crystal	space group	measured	method	remark	result
orthorhombic FeWCeB6	Imm2	-	r2SCAN meta-GGA	-	largest atomic moment 1.69 μB; magnetisation 0.00 T; size of the spin polarisation at Fermi level 0.0 %; lead of parallel spins over the best other order -9 meV per magnetic atom
rhombohedral MnCoO2	R-3m	-	r²SCAN+U	-	largest atomic moment 4.22 μB; magnetisation 0.00 T; lead of parallel spins over the best other order -65 meV per magnetic atom
trigonal Al2CeC2	P-3m1	-	r2SCAN meta-GGA	-	largest atomic moment 0.67 μB; size of the spin polarisation at Fermi level 0.0 %
rhombohedral MnPbCl6	R-3	-	r²SCAN+U	-	largest atomic moment 4.43 μB; magnetisation 0.00 T; lead of parallel spins over the best other order -17.2 meV per magnetic atom
cubic VMnCsO4	F-43m	-	r²SCAN+U	-	largest atomic moment 3.95 μB; magnetisation 0.00 T; lead of parallel spins over the best other order -6 meV per magnetic atom
tetragonal AuMn	P4/mmm	ordered moment = 3.5 μB (distorted CsCl type, for Mn)	r2SCAN meta-GGA	-	largest atomic moment 4.20 μB; magnetisation 0.00 T; size of the spin polarisation at Fermi level 0.0 %; lead of parallel spins over the best other order -115 meV per magnetic atom
monoclinic NiBrCl2	P2/m	-	r²SCAN+rVV10	the magnetic order is undecided	largest atomic moment 1.59 μB; magnetisation 0.24 T; lead of parallel spins over the best other order 0.0 meV per magnetic atom
TbFeO3	Pnma	ordered moment = 8.6 μB (for Tb, 1.5 K), saturation magnetisation = 0.0137 T (orthorhombically distorted perovskite)	r²SCAN+U	4f moments left out	largest atomic moment 3.94 μB; magnetisation 0.00 T; lead of parallel spins over the best other order -209 meV per magnetic atom
hexagonal PtGdAs	P6_3mc	-	r2SCAN meta-GGA	-	largest atomic moment 7.05 μB; magnetisation 1.33 T; size of the spin polarisation at Fermi level 62 %; lead of parallel spins over the best other order 6 meV per magnetic atom
tetragonal Ir2USi2	I4/mmm	Ir2USi2 (P4/nmm): ordered moment = 0.1 μB (for U, neutron diffraction)	r2SCAN meta-GGA	-	largest atomic moment 2.30 μB; magnetisation 0.00 T; size of the spin polarisation at Fermi level 0.0 %; lead of parallel spins over the best other order -129 meV per magnetic atom
tetragonal YbOBr	P4/nmm	-	DFT (PBE)	-	largest atomic moment 0.75 μB; magnetisation 0.17 T; size of the spin polarisation at Fermi level 100 %; lead of parallel spins over the best other order 0.0 meV per magnetic atom
hexagonal MoNaCs2F6	P-6m2	-	r2SCAN meta-GGA	-	largest atomic moment 1.22 μB; magnetisation 0.00 T; lead of parallel spins over the best other order -185 meV per magnetic atom
rhombohedral FeBaO3	R3m	FeBaO3 (cubic perovskite, Pm-3m): saturation moment per atom = 0.7 μB (powder, in a saturating field, magnetisation)	PBE+U	-	largest atomic moment 3.66 μB; magnetisation 0.26 T; lead of parallel spins over the best other order -84 meV per magnetic atom
orthorhombic TiNa2Cl4	Pbam	-	DFT (PBE)	-	largest atomic moment 1.50 μB; magnetisation 0.14 T; lead of parallel spins over the best other order 0.0 meV per magnetic atom
orthorhombic CoCs2O3	I2_12_12_1	-	r²SCAN+U	-	largest atomic moment 2.87 μB; magnetisation 0.00 T; lead of parallel spins over the best other order -205 meV per magnetic atom
hexagonal Sn6Fe6Zr	P6/mmm	-	DFT (PBE)	-	largest atomic moment 2.34 μB; magnetisation 0.00 T; size of the spin polarisation at Fermi level 0.0 %; lead of parallel spins over the best other order -33.6 meV per magnetic atom
monoclinic TaBr2F2	Pc	-	r²SCAN+rVV10	-	largest atomic moment 0.32 μB; magnetisation 0.09 T; lead of parallel spins over the best other order 4 meV per magnetic atom
monoclinic CoB2O3F2	Cm	-	r²SCAN+U	-	largest atomic moment 2.59 μB; magnetisation 0.00 T; lead of parallel spins over the best other order -1 meV per magnetic atom
tetragonal Ti2Ni2Sr4O11	P4/mmm	-	r2SCAN meta-GGA	-	largest atomic moment 0.25 μB; magnetisation 0.02 T; size of the spin polarisation at Fermi level 91 %; lead of parallel spins over the best other order -11 meV per magnetic atom
NaFeF4	Fdd2	-	r²SCAN+U	-	largest atomic moment 4.00 μB; magnetisation 0.00 T; lead of parallel spins over the best other order -40.6 meV per magnetic atom
tetragonal SnAgF6	I4/mmm	-	r2SCAN meta-GGA	-	largest atomic moment 0.62 μB; magnetisation 0.00 T; lead of parallel spins over the best other order -10.1 meV per magnetic atom
rhombohedral NiCuF6	R-3	-	r²SCAN+U	-	largest atomic moment 2.17 μB; magnetisation 0.13 T
rhombohedral Ni3SiB2O12C2	R-3	-	r2SCAN meta-GGA	the magnetic order is undecided	largest atomic moment 1.68 μB; magnetisation 0.14 T; lead of parallel spins over the best other order -5 meV per magnetic atom
CuWO3F2	Cc	-	r2SCAN meta-GGA	-	largest atomic moment 0.74 μB; magnetisation 0.00 T; lead of parallel spins over the best other order -6 meV per magnetic atom